DFT results

DFT-r2SCAN predicts that Co₃Ga₂Al₂(0001) surface (R-3m) (d_slab = 12.8 Å) has a density of states within about 0.2 eV of the Fermi energy of 0.738 states/eV per atom.
DFT (LDA) gives beta′-Mg₉Si₅ a density of states within about 0.4 eV of the Fermi energy of 0.127 states/eV per atom.
DFT-HSE06 predicts that artroeite (H₂PbAlO₂F₃) has a volume per atom of 11 Å3/atom. Measurements on it find a volume of 11.03 Å³/atom (diffraction).
rMS-RPBEl predicts that Al2CS (I-42d) has an electron effective mass m* of 0.32 mₑ.
HISS gives a bismuth substitutional on iridium (site 1 of 2) in Ir₂Si (Pnma) (substituted fraction x = 1/16) a density of states within about 0.4 eV of the Fermi energy of 0.339 states/eV per atom.
DFT-r2SCAN predicts that a neutral rhodium vacancy in MgRhPdGa (F-43m) (periodic cell with 32 atoms) has a density of states within about 0.4 eV of the Fermi energy of 0.360 states/eV per atom.
DFT-HSE06 gives a (110) film of Ba2AuSb (about 12 Å thick (on the ordered crystal's own axes), with As for the outermost Sb) a valence band maximum below the vacuum level of 3.0 eV.
SevenNet-l3i5 (machine-learned potential) predicts that Pb₂ZnReO₆ (I4/m) has a highest Γ-point phonon frequency of the simulation cell of 744.2 cm-1.
DFT-PBEsol gives TlTaF₆ (R-3m) a Debye temperature ΘD from the average sound velocity of 136.6 K.
r²SCAN+D3(BJ) gives a tin substitutional on indium (site 2 of 3) in In₃GaSe₄ (R3m) (substituted fraction x = 1/12) (remark: doubtful: the moment doesn't fit the electron count, so bands are partly filled on this k-mesh) a computed largest gap near EF of 0.308 eV and a computed E_gap (HOMO-LUMO) of 0.000 eV.
r²SCAN-L gives Ga3Al2N2As3 (Cm) a computed E_gap (HOMO-LUMO) of 0.000 eV.
DFT-HSE06 gives GaB₃N₃P (P3m1) a computed lowest direct band-gap energy E_dir of 1.658 eV and a mh* (harmonic average over directions) of 0.344 mₑ.
r²SCAN+rVV10 predicts that a two-dimensional structure of LaHBr₂ (P6₃/mmc) (N = 2 layers) has an electron affinity (EA) of 3.1 eV.
HSEsol gives a tin substitutional on indium in Mg₂CuInSe₄ (Cm) (substituted fraction x = 1/6) a largest atomic spin magnetic moment of 0.113 Bohr magnetons.
MACE-MPA-0 (machine-learned potential) gives Ni₃Te₂Se₄(1 1 0) surface (C2/m) (d_slab = 3.6 Å) a surface energy γ of 0.4 J m⁻².
DFT-r2SCAN predicts that In substituting for Cd in YbCdGe (P31m) (1 in 9) (remark: doubtful: two programs disagree under PBEsol) has a density of states within about 0.4 eV of the Fermi energy of 2.658 states/eV per atom.
DFT-r2SCAN predicts that MgZn₅Se₄Te₂(10-10) surface (P31m) (d_slab = 6.2 Å) has an electron affinity (EA) of 3.3 eV.
DFT-r2SCAN predicts that Ti6Fe2Co3Ir (I4mm) (remark: doubtful) has a total magnetic moment per atom of 0.3 μB per atom.
DFT-r2SCAN gives titanium orthosilicate (P2₁/c) a formation energy of -3.0 eV/atom.
DFT-PBEsol gives Na2BaSiSe4 (I-42m) (remark: without LO-TO splitting) a maximum zone-center phonon frequency (no LO-TO splitting) of 402 cm-1.
DFT-PBEsol predicts that Hf₅Te₄(1 0 1) surface (I4/m) (d_slab = 7.0 Å) has a surface energy γ of 1.3 J m⁻².
PET-OMat-S (machine-learned potential) gives Y₄Co₄InGa (P4/m) a formation energy of -0.3 eV/atom.
HISS predicts that a neutral H interstitial in TiTaMo2 (P4mm) (32-atom cell) has a density of states within about 0.4 eV of the Fermi energy of 0.735 states/eV per atom.
DFT-r2SCAN predicts that TiAu₂Zn₂(0 0 1) surface (Cmcm) (d_slab = 8.6 Å) has a density of states within about 0.2 eV of the Fermi energy of 0.602 states/eV per atom.